Calculated properties

At the PBE level, the (010) surface of CoCuAl2 (Cmmm) (14.0 Å film) shows a calculated band-gap energy of 0.00 eV.

As measured, bulk Au (Fm-3m) has a band gap of 0 eV (a metal, no gap). According to PBEsol, the (110) surface of Au (Fm-3m) (13.0 Å film) has a calculated band-gap energy of 0.00 eV.

According to GFN1-xTB (tight binding), ZrTa2Si9C12 (P31m) has a N(E) within ~0.4 eV of EF of 0.348 states/eV per atom and an enthalpy of mixing ΔH_mix from the P3m1 end members TaSi3C4 and ZrSi3C4 of -163.8 meV/atom.

At the PBEsol level, the (010) facet of WNbO4 (Cmmm) (7.0 Å thick) shows a workfunction of 5.24 eV.